Computed values

We ran DFT (r2SCAN) on tetragonal KH<sub>2</sub>I<sub>2</sub> [P-4m2, No. 115] and found that its volume is 29 Å³ per atom.

When La2ScAl3 [P63/mmc] is calculated with DFT (r2SCAN), the density is 4.57 g/cm³, the cohesive energy is 4.24 eV/atom and the states at Fermi level is 0.568 per eV per atom.

We ran DFT (r2SCAN) on cubic KCo<sub>3</sub>Ru<sub>4</sub>O<sub>12</sub> [Im-3, No. 204] and found that its volume is 10 Å³ per atom.

We ran DFT (r2SCAN) on Nb4CoSi [P4/mcc] and found that its volume is 16 Å³ per atom.

When monoclinic trisodium hexafluorochromate is calculated with DFT (PBE), the magnetic moment is 0.3 μB per atom.

When LiCdVO4 [Cmcm] is calculated with DFT (r2SCAN), the density is 4.53 g/cm³, the energy above competing phases is -10 meV/atom and the cohesive energy is 4.91 eV/atom.

We ran hybrid DFT (HSE06) on NaBe2AlSe4 [I-4] and found that its magnetic moment is 0.0 μB per atom.

We ran DFT (r2SCAN) on monoclinic Os<sub>2</sub>SbAsTe<sub>2</sub> [P2<sub>1</sub>, No. 4] and found that its density is 10.79 g/cm³, its energy above competing phases is 102 meV/atom and its cohesive energy is 4.47 eV/atom.

When MnFe2Co [F-43m] is calculated with DFT (PBE), the volume is 11 Å³ per atom.

We ran DFT (r2SCAN) on tetragonal KCd<sub>4</sub>P<sub>3</sub> [P4/mmm, No. 123] and found that its volume is 25 Å³ per atom. In the lab, KCd4P3 (R-3m) shows a volume of 24.20 Å³/atom (200 K, diffraction).

We ran r2SCAN+U on monoclinic LiMn<sub>4</sub>O<sub>8</sub> [Cm, No. 8] and found that its largest atomic moment is 3.33 μB, its magnetisation is 0.43 T and its lead of parallel spins over the best other order is -7 meV per magnetic atom.

We ran the Hubbard-I limit (on PBEsol, with multiplets scaled to measurement) on tetragonal SmTlPb<sub>2</sub> [I4/mmm, No. 139] and found that its height of the empty 4f level above the Fermi level is 0.38 eV and its valence of the lanthanide in the Hubbard-I limit is 3.

When orthorhombic CaNi<sub>5</sub>Si<sub>3</sub> [Cmcm, No. 63] (compare: mixture) is calculated with RPBE against the same mixture, the energy in RPBE above the mixture of its competing phases is -21 meV per atom.

We ran GW (G₀W₀@r2SCAN) on cotunnite-type SnCl2 [Pnma] and found that its calculated band gap is 4.8 eV. As measured, SnCl2 (Pnma) has a band gap of 3.9 eV.

We ran r2SCAN+U on triclinic Na<sub>5</sub>Mn<sub>4</sub>O<sub>10</sub> [P1, No. 1] and found that its magnetic moment is 0.0 μB per atom.

We ran DFT (PBE) on CuCoS4 [P21/c] and found that its magnetic moment is 0.1 μB per atom.

We ran r2SCAN+U on monoclinic NiFe<sub>3</sub>O<sub>6</sub> [P2<sub>1</sub>, No. 4] and found that its formation energy is -1.5 eV per atom.

We ran DFT (r2SCAN) on cubic LaCu<sub>3</sub>O<sub>4</sub> [Pm-3n, No. 223] and found that its formation energy is -1.6 eV per atom.

We ran r2SCAN+rVV10 on KNbV2O8 [Cmcm] and found that its density is 3.77 g/cm³, its energy above competing phases is 26 meV/atom and its cohesive energy is 6.01 eV/atom.

We ran r2SCAN+rVV10 on KHgBi [P-6m2] and found that its density is 6.75 g/cm³, its energy above competing phases is 26 meV/atom, its cohesive energy is 1.74 eV/atom and its states at Fermi level is 0.066 per eV per atom.

When rhombohedral LaPd<sub>2</sub>In [R-3m, No. 166] (no spin) is calculated with DFT (r2SCAN), the density is 8.67 g/cm³, the cohesive energy is 4.47 eV/atom and the states at Fermi level is 0.52 per eV per atom.

We ran DFT (r2SCAN) on monoclinic Fe<sub>3</sub>CoB<sub>8</sub> [Pm, No. 6] and found that its volume is 7 Å³ per atom.

When rhombohedral BaHf(BO<sub>3</sub>)<sub>2</sub> [R-3, No. 148] is calculated with DFT (r2SCAN), the formation energy is -3.2 eV per atom.

We ran r2SCAN+rVV10 on TlHgBr3 [Pnma] and found that its density is 7.00 g/cm³, its energy above competing phases is -6 meV/atom and its cohesive energy is 2.23 eV/atom.